With DFT (r2SCAN), we obtain for BaIr3Sn2 [P6/mmm, hexagonal] an electronic DOS at the Fermi energy of 0.31 per eV per atom.
With r2SCAN+rVV10, we obtain for Na2PbCeBr8 [P2/m, monoclinic] a volume per atom of 33.2 A^3/atom.
Calculations on MoCo2Ru [P4/mmm, tetragonal] with DFT (r2SCAN) yield a shear modulus of 132 GPa, a Young modulus of 330 GPa, a Poisson ratio (ν) of 0.25, a crystal density of 10.4 g/cm³, a B of 220 GPa and a universal anisotropy index A^U of 0.60.
With hybrid DFT (HSE06), we obtain for cesium iodate [R3m, rhombohedral] a computed energy band gap of 4.30 eV. In experiments on it, the band gap is 4.2 eV (powder).
With r2SCAN+rVV10, we obtain for Cs2NbBr2Cl4 [I4/mmm, tetragonal] a hole effective mass m_h* in the (001) plane of 2.4 m_e and a hole eff. mass (c direction) of 1.9 m_e.
Calculations on IrPdZnGa [P4mm, tetragonal] with DFT (r2SCAN) yield a real part of the dielectric function at 633 nm of -3.4 and an imaginary part of the dielectric function at 633 nm of 16.
Calculations on Tb8CrTe13Cl [Cmc2_1, orthorhombic] with r2SCAN+rVV10 yield a distance between the nearest chromium and tellurium atoms of 2.69 Å, a distance between the nearest terbium and chlorine atoms of 2.79 Å and a distance between the nearest terbium and tellurium atoms of 3.06 Å.
With DFT (r2SCAN), we obtain for BaCuPu2N4 [Cmcm, orthorhombic] a μ_Cu of -0.17 μ_B and a μ_Pu of 3.43 μ_B.
With DFT (r2SCAN), we obtain for Cs2LiVO4 [Cmc2_1, orthorhombic] a mean net atomic charge of Cs from Bader analysis of 0.86 e, a mean net atomic charge of Li from Bader analysis of 0.89 e, a mean net atomic charge of V from Bader analysis of 2.21 e and a mean net atomic charge of O from Bader analysis of -1.21 e.
Calculations on Sr3NiRhO6 [R-3c, rhombohedral] with r2SCAN+U yield a saturation magnetization of 0.079 T.
Calculations on Hf3ZrCN3 [Pm-3m] with DFT (r2SCAN) yield a bulk modulus B of 270 GPa.
Calculations on K3CuH4 [Pmmn, orthorhombic] with DFT (r2SCAN) yield an energy above the hull (EAH) of 16 meV atom⁻¹, a cohesion energy of 2.20 eV/atom and a crystal density of 2.23 g/cm³.